## TaMoSTe3 (P3m1), +1.5% shear strain between [1-100] and [0001]
rev-vdW-DF2 results
calculated energy band gap: 0.0 eV

## Bi2HfSrSb4 (P4/mmm, tetragonal), under 2 GPa
r2SCAN+rVV10 results
calculated energy band gap: 0.0 eV

## wurtzite BN
GW (G0W0 from PBE) results
calculated energy band gap: 6.7 eV
measured: BN (h-BN, P63/mmc): band gap = 5.97 eV (approximate)

## Zr3GeO8 (C2/m, monoclinic)
PBE0@PBE results
calculated energy band gap: 4.8 eV

## TiZrSr3O7 (I4mm, tetragonal)
GGA-PBE results
calculated energy band gap: 1.8 eV

## D022 Al3Ta, under 8 GPa
vdW-DF-C09 results
calculated energy band gap: 0.0 eV
measured: Al3Ta (I4/mmm) at ambient pressure: band gap = 0 eV (metallic, no gap)

## FeGe2 (Fmmm, orthorhombic)
r2SCAN+rVV10 results
calculated energy band gap: 0.0 eV
measured: FeGe2 (I4/mcm): band gap = 0 eV (metallic, no gap)

## MoWS2Se2 (P-6m2, hexagonal)
r2SCAN+rVV10 results
calculated energy band gap: 0.6 eV
measured: MoWS2Se2 (alloy, P63/mmc): optical gap = 1.74 eV (nanostructure, UV-Vis absorbance)

## V4TiHfH8 (I-4, tetragonal)
LAK results
calculated energy band gap: 0.0 eV

## TiSiC2 (P3m1), +1.5% biaxial strain in the (0001) plane
GW (G0W0 from PBEsol) results
calculated energy band gap: 1.7 eV

## NaCsCl2 (R-3m, rhombohedral), (0001)-plane biaxial strain: +3%
GGA-PBE results
calculated energy band gap: 4.5 eV

## PbZrSr2O6 (Amm2, orthorhombic)
HSE06 results
calculated energy band gap: 1.8 eV

## AlSrP (P4/nmm, tetragonal)
GGA-PBEsol results
calculated energy band gap: 0.0 eV

## Ir3RuO8 (R-3, rhombohedral), (0001)-plane biaxial strain: -1.6%
GGA-PBE results
calculated energy band gap: 0.0 eV

## anatase-type ZrO2 (I41/amd), at 3 GPa
GGA-PBE results
calculated energy band gap: 3.9 eV
measured: ZrO2 (phase not stated): band gap = 5.8 eV (gate oxide)

## PtH4 (I41md), +1% biaxial strain in the (001) plane
HSE06@PBE results
calculated energy band gap: 3.0 eV

## KLaSn2O6 (P4/mmm)
HSE06@PBE results
calculated energy band gap: 3.5 eV

## NiPdGeSi (Pm, monoclinic), +1.6% axial strain in the [100] direction
GGA-PBE results
calculated energy band gap: 0.0 eV

## W2SSeTe2 (P3m1, trigonal), (0001)-plane biaxial strain: -1.5%
HSE06@PBE results
calculated energy band gap: 0.9 eV

## TiO2 (Pca21), on the lattice of ZrO2
GGA-PBE results
calculated energy band gap: 2.1 eV
measured: unstrained TiO2 (phase not stated): band gap = 3.0 eV (bulk)

## Cu2Ni (Fm-3m, cubic)
PW91 results
calculated energy band gap: 0.0 eV

## AlNbC2 (P3m1)
SCAN results
calculated energy band gap: 0.0 eV

## Cs4CdNi3F12 (R-3m)
rSCAN results
calculated energy band gap: 2.9 eV

## LaBiAl2O6 (I-42m), -0.5% uniaxial strain along [001]
r²SCAN results
calculated energy band gap: 3.1 eV